First-principles data

With DFT-HSE06, we obtain for MgLi$_2$SiSeS$_3$ [Cm] an average volume per atom of 21 Å³ per atom.
Experimentally, Na2O (Fm-3m) has a volume of 14.25 Å³/atom (diffraction). With DFT-HSE06, we obtain for Na$_2$O [P4$_2$/mnm] an average volume per atom of 16 Å³ per atom.
With HSEsol, we obtain for TaVCo [Ima2] an average volume per atom of 13 Å³ per atom.
With DFT-PBEsol, we obtain for Cu$_3$SbTe$_2$S$_2$ [P1] an average volume per atom of 23 Å³ per atom.
Calculations on Cu$_4$BeZnGe$_2$Se$_6$Te$_2$ [Pm] with DFT-r2SCAN yield an average volume per atom of 22 Å³ per atom.
With DFT-PBEsol, we obtain for Y$_3$RhIn$_2$Al$_3$ [P-62m] an average volume per atom of 21 Å³ per atom.
Calculations on Cu4In2Al2S6TeSe [P1] with DFT-r2SCAN yield an average volume per atom of 21 Å³ per atom.
With r²SCAN+SOC, we obtain for Pt$_2$SnBi [P-6m2] an average volume per atom of 22 Å³ per atom.
With EAM (force field), we obtain for TiW$_4$ [I4/m] an average volume per atom of 16 Å³ per atom.
When MgSiO3 (Pbca) is measured, the volume is 10.39 Å³/atom (diffraction). With SevenNet-0 (machine-learned potential), we obtain for MgSiO$_3$ post-perovskite [Cmcm] an average volume per atom of 8 Å³ per atom.
In experiments on CsAuO (I4/mmm), the volume is 26.54 Å³/atom (diffraction). Calculations on CsAuO [I4/mmm] with MACE-MPA-0 (machine-learned potential) yield an average volume per atom of 29 Å³ per atom.
Calculations on Ta$_3$Pd [Cmmm] with EAM (force field) (remark: doubtful: it relaxed to a cell whose proportions differ from the given one's by over 8%) yield an average volume per atom of 18 Å³ per atom.